HSE06 run on Mg2Si (space group Fm-3m, cubic), ε_[001] = +1.2%, uniaxial (remark: without LO-TO splitting) finished: maximum zone-center phonon frequency (no LO-TO splitting) = 278 cm-1 [experimental value: unstrained Mg2Si (Fm-3m): highest zone-centre phonon = 266.9 cm⁻¹ (300 K, infrared-active TO mode)]
r2SCAN run on Mg3PtPd2 (space group P4/mmm, tetragonal) finished: isotropically averaged Drude plasma energy = 6.891 eV, intraband plasma energy for polarisation parallel to the basal plane = 6.274 eV, ω_p ∥ c = 7.983 eV, (ρλ)_avg over directions = 12.30 10⁻¹⁶ Ω m², ρλ perpendicular to the c-axis = 14.44 10⁻¹⁶ Ω m², ρ × λ parallel to the c axis = 9.497 10⁻¹⁶ Ω m²
PBEsol run on MgZnPbSnSe4 (space group P2/m, monoclinic) finished: lowest optical-branch frequency at the BZ center (negative for an imaginary mode) = 35.91 cm-1
PBEsol run on L12 ZrPt3 (space group Pm-3m) finished: single-crystal elastic constant C44 = 139.9 GPa, isotropic Poisson ratio (VRH) = 0.295, longitudinal sound speed in the polycrystalline material = 4.840 km s⁻¹, transverse sound velocity v_t of the polycrystalline aggregate = 2.612 km s⁻¹, Debye temperature from elastic constants = 345.1 K